[EAM (force field)] NiAgCu2 (I-4m2, No. 119): volume = 13 Å³/atom
[DFT (PBEsol)] Ga3InN4 (Amm2): theoretical band gap = 0.8 eV [experiment: In0.25Ga0.75N (alloy, wurtzite, P63mc): band gap 2.71 eV (film, spectroscopic ellipsometry)]
[DFT (PBE)] La3YO6 (R-3, No. 148), (0001) plane strained biaxially by -3% (remark: doubtful): hole mass (harmonic mean over directions) = 4.934 m_e
[SevenNet-l3i5 (machine-learned potential)] HfZrTiN3 (P3m1, No. 156) (remark: without LO-TO splitting): highest zone-center phonon = 551 cm-1
[HSE06@PBE] cubic double perovskite BYNO, shear strain of +5.4% between the [110] and [001] directions: theoretical smallest direct gap = 4.704 eV [experiment: unstrained Ba2YNbO6 (Fm-3m): band gap 3.8 eV (powder, diffuse reflectance)]
[DFT (PBEsol)] Cd2PtZn (P4/mmm, No. 123): density of states within about 0.2 eV of the Fermi level = 0.343 states/eV per atom, mean Fermi velocity = 9.656 10⁵ m/s
[DFT (PBE)] PdAuSn2 (P-3m1, No. 164), -0.75% uniaxial deformation along [0001]: volume = 22 Å³/atom
[DFT (PBEsol)] In2GaN3 (I4/mmm, No. 139): bulk modulus = 184 GPa
[DFT (PBEsol)] HfSn3Se6S2, free-standing 2D crystal: ionization potential = 6.1 eV
[DFT (LDA)] VPtS4 (P2/m, No. 10): density of states within about 0.2 eV of the Fermi level = 0.429 states/eV per atom, spin polarisation near the Fermi level = 72.15 %, largest spin moment on one atom = 1.042 μB
[SevenNet-0 (machine-learned potential)] LiRu6P4 (P-6m2, No. 187) (remark: doubtful: it relaxed to a cell whose proportions differ from the given one's by over 8%): formation energy = -0.6 eV/atom
[PBE+U] Ca4Co3F14 (P-62m): formation energy = -3.3 eV/atom
[PET-OMat-S (machine-learned potential)] ReAuZn2 (P4/mmm): lowest optical phonon at the zone centre (negative if imaginary) = 43.95 cm⁻¹
[DFT (PBEsol)] CoMo (Pm-3m, No. 221) (remark: not the ground state; doubtful): mean Fermi velocity = 3.008 10⁵ m/s
[DFT (LDA)] Fe2Co2Ni3 (I4mm, No. 107) (remark: doubtful: it includes the strain energy of another functional's geometry): formation energy = 0.1 eV/atom
[DFT (PBEsol)] W2Mo (P-3m1, No. 164), under biaxial strain of +1.5% in the (0001) plane, other dimensions fixed: mean distance to the nearest neighbour = 2.724 Å, shortest distance from Mo to its first shell of neighbours = 2.724 Å, longest distance from Mo to its first shell of neighbours = 2.760 Å